Computed values

URh2Sn2 (I4/mmm) by HSE06 hybrid DFT (remark: not the ground state) -> magnetization M 0.00 μB/atom
Sc2CuAlO5 (P3m1) by GW (G0W0@r2SCAN) -> theoretical lowest direct band-gap energy E_dir 1.220 eV
tetragonal zinc phosphide by PET-OMAD-S+D3(BJ) (machine-learned potential) -> V/N 17.3 Å3/atom; vs measured: volume = 18.59 Å³/atom (diffraction)
lithium orthoniobate (I-42m) by HSE06 hybrid DFT -> V/N 11.4 Å3/atom; vs measured: Li3NbO4 (C2/m): volume = 9.39 Å³/atom (20 K, diffraction)
Nb2WSi3C6 (P3m1), -2% axial strain in the [1-100] direction by HSE06 hybrid DFT -> theoretical band gap 0.00 eV
osmium tetrachloride (Cmmm), (001) biaxial strain, ε = +2% by DFT-LDA -> magnetization M 0.00 μB/atom
Co2Pt2Cu (Imm2) by EAM (force field) -> Voigt–Reuss–Hill shear modulus 53.99 GPa, modulus of elasticity (Hill average) 148.2 GPa, νH 0.373, polycrystalline P-wave velocity 4.203 km s⁻¹, transverse sound velocity vt of the polycrystalline aggregate 1.893 km s⁻¹, θD^el 273.2 K
ordered Sn0.75Si0.25SSe (P2/m) by vdW-DF-cx -> theoretical lowest direct band-gap energy E_dir 1.068 eV
InAlBSb3 (Cc) by PET-OMat-S (machine-learned potential) -> formation energy 0.16 eV atom⁻¹
Zr4NiPt3Ge4 (Pm), +3% axial strain in the [010] direction by MS-B86bl -> theoretical band gap 0.00 eV
ordered W1.5Mo1.5Pt (P-4m2), (001) biaxial strain, ε = +2.4% by optPBE-vdW -> average DOS within approximately ±0.2 eV of the Fermi level 0.892 states/eV per atom, elastic strain energy 15.51 meV atom⁻¹, average of the two in-plane principal stresses (tension taken as positive) 6.374 GPa
MgVRh2 (Fm-3m) by LAK -> formation energy -0.49 eV atom⁻¹
SiP2O6F2 (P-3), (0001)-plane biaxial strain: +1.5%, cell clamped out of plane by r2SCAN+D3(BJ) (remark: doubtful) -> directionally averaged hole effective mass (harmonic mean) 2.599 m_0
Ag7Zr6F31 (R-3) by evGW0@r2SCAN -> theoretical lowest direct band-gap energy E_dir 6.321 eV
La2AgAuSn4 (Amm2) by DFT-LDA (remark: doubtful: it includes the strain energy of another functional's geometry) -> formation energy -0.55 eV atom⁻¹
Ru2CoPt4Ag (P4/mmm) by HSE06 hybrid DFT -> average DOS within approximately ±0.2 eV of the Fermi level 0.391 states/eV per atom, electron spin polarization in an energy window around EF -15.53 %, largest on-site spin moment 2.566 Bohr magnetons